* tetragonal Ge2 La1 Mn2 [I4/mmm, #139]: DFT (PBE) net spin moment 0.82 μ_B/atom; vs experimental value: saturation moment per atom 0.6 μB (ThCr2Si2 type, powder, 4.2 K, at 20 kOe, Faraday method)
* ordered Ta0.8Nb0.2C, (100)-oriented film, about 9 Å thick ({211} on the underlying cubic axes): DFT (PBE) WF 4.19 eV
* gamma-InSe [R3m, #160], isolated sheet, 3 layers: HSE06 hybrid DFT calculated electronic band gap 1.46 eV; vs experimental value: InSe (gamma, layered, R3m): optical gap 1.55 eV (few layers, 4 layers, 300 K, photoluminescence)
* orthorhombic ordered TaAs0.5P0.5 [Imm2, #44], neutral arsenic-on-tantalum antisite defect (next to 2 As and 4 P), 36-atom cell, from the pure elements: DFT (PBE) E_form 3.70 eV
* monoclinic ordered Sc0.5Al0.25Ga0.25N [Cm, #8]: PET-MAD-S 1.6 (machine-learned potential) formation enthalpy -1.46 eV atom⁻¹
* alpha-Fe (001) surface, 12.7 Å film: DFT (PBEsol) net spin moment 2.32 μ_B/atom
* monoclinic ordered In0.5Al0.5S0.5Se0.5 [Pm, #6]: MACE-MPA-0+D3(BJ) (machine-learned potential) formation enthalpy -0.64 eV atom⁻¹
* Ba3SnO5 [I4/mcm]: rigid-ion Morse (force field) atomic volume 18.7 Å^3/atom
* MgTiO3 [R32]: HSE06 hybrid DFT calculated electronic band gap 4.35 eV; vs experimental value: MgTiO3 (R-3): band gap 3.7 eV (298 K)
* orthorhombic In3 P2 Sb1 [Imm2, #44]: HSE06 hybrid DFT calculated direct band gap 0.679 eV
* orthorhombic ordered AlP0.25As0.75 [Amm2, #38]: DFT (PBEsol) (remark: doubtful) mean clamped-ion dielectric constant 9.237, static refractive index n(0) averaged over directions 3.039
* trigonal Ni2 Pt1 Si6 (11-20) surface [P-3m1, #164], 3.9 Å film: DFT (PBE) surface formation energy 1.12 J m⁻²